First-principles data

formula & symmetry & method & remark & result & expt. \\
\hline
H$_2$O (dihydrogen monoxide) & C222$_1$ & r²SCAN+rVV10 & - & atomic volume 8.5 Å³ per atom & volume = 8.13 Å³/atom (diffraction) \\
Sm2O2(CN2) & P-3m1 & HSE06 & 4f levels left out & theoretical minimum vertical gap between the valence and conduction bands 5.05 eV & - \\
TiMnRhSi & F$\bar{4}$3m & r²SCAN & - & magnetic moment per atom 0.00 Bohr magnetons per atom & - \\
IrZn4 & I4/m & r²SCAN & - & heat of formation -0.21 eV per atom & - \\
ZrTa$_2$C$_2$ & Immm & r²SCAN & - & ε′(633 nm) 5.9; dielectric loss factor ε″ at 633 nm wavelength 16 & - \\
CaIn$_2$Te$_4$ & I422 & r²SCAN+rVV10 & - & heat of formation -0.79 eV per atom & - \\
YScPtAg & P4mm & r²SCAN & - & interband part of Im ε(ω) at a photon energy of 0.5 eV 47; interband part of Im ε(ω) at a photon energy of 0.75 eV 22; interband part of Im ε(ω) at a photon energy of 1 eV 13; interband part of Im ε(ω) at a photon energy of 1.25 eV 10; interband part of Im ε(ω) at a photon energy of 1.5 eV 9.7; interband part of Im ε(ω) at a photon energy of 2 eV 8.2 & - \\
RbNaThBr$_6$ & P$\bar{3}$1c & r²SCAN+rVV10 & - & mean Bader basin volume V$_{Bader}$ of Rb 29.6 Å³; mean Bader basin volume V$_{Bader}$ of Na 9.5 Å³; mean Bader basin volume V$_{Bader}$ of Th 21.3 Å³; mean Bader basin volume V$_{Bader}$ of Br 45.2 Å³ & - \\